We ran PET-OMat-S (machine-learned potential) on Al3P2As (Imm2) and found that its bulk elastic modulus is 77 GPa.
When MoReSe4 (P-6m2) is calculated with r2SCAN meta-GGA, the D(E) averaged from about 0.2 eV below to about 0.2 eV above E_F is 0.538 states/eV per atom.
When Hf2TiGeO8 (P2/m) is calculated with SevenNet-0 (machine-learned potential), the heat of formation is -2.93 eV per atom.
We ran DFT (PBE) on Pb3CdSSe3 (R3m) and found that its V/N is 27.9 Å³/atom.
As measured, YTaO4 (C2/c) has a band gap of 5.0 eV (transmittance). We ran GW (G0W0 from PBEsol) on yttrium tantalate (Cmmm) and found that its calculated direct band gap is 4.267 eV.
We ran rev-vdW-DF2 on In2SbF (P-6m2) (pressure: 4 GPa) and found that its cell length a is 3.204 Å, its unit-cell edge length c is 19.74 Å, its ρ is 7.009 g/cm^3, its mean nearest-neighbor separation is 2.757 Å, its distance from indium to the closest atom in its first coordination shell is 2.418 Å and its maximum first-shell In–neighbour separation r_max is 3.236 Å.
When SnSiGeO6 (P1) (-4.5% biaxial strain in the (001) plane) is calculated with rigid-ion Morse (force field), the ΔE vs. the undeformed cell is 10.60 meV per atom and the mean in-plane normal stress in the tension-positive convention is -2.395 GPa.
Measurements on InN (P63mc) find a volume of 15.39 Å³/atom (diffraction). When w-indium nitride is calculated with DFT (PBEsol), the V/N is 15.5 Å³/atom.
When ordered ScTa0.5Nb0.5O4 (P2) (uniaxial strain ∥ [001]: -2.25%, transverse dimensions constant) is calculated with DFT (PBE), the calculated band gap is 3.77 eV.
We ran PBE+D3(BJ) on WMoS3Te (P3m1) (-1.5% biaxial strain in the (0001) plane) and found that its ΔE vs. the undeformed cell is 7.340 meV per atom and its mean in-plane normal stress in the tension-positive convention is -4.119 GPa.
We ran DFT (PBEsol) on ordered Sn0.5Si0.5O2 (I41/a) and found that its ρ is 5.966 g/cm^3, its mean nearest-neighbor separation is 1.736 Å, its cell length a is 4.684 Å, its unit-cell edge length c is 10.70 Å and its avg. NN distance at the Si site (4 neighbors) is 1.664 Å.
We ran vdW-DF-C09 on VIrSi (P-62m) and found that its net magnetic moment μ is 0.42 μB/atom.
When CoNiGeSi (Pmmm) (pressure: 9 GPa) is calculated with DFT-LDA, the calculated band gap is 0.00 eV.
We ran DFT (PBEsol) on TaIrCo2 (P4/mmm) and found that its frequency of the lowest Γ-point optical mode (negative values denote imaginary frequencies) is 127.0 1/cm.
When tetragonal hafnium oxide ([001] axis strained uniaxially by +3%) is calculated with DFT-LDA, the ΔE vs. the undeformed cell is 9.551 meV per atom and the tension-positive uniaxial stress is 9.216 GPa.
We ran GFN1-xTB (tight binding) on ordered Ge0.25Si0.75 (Imm2) (under biaxial strain of +1.5% in the (010) plane, other dimensions fixed) and found that its frequency of the lowest Γ-point optical mode (negative values denote imaginary frequencies) is 71.06 1/cm.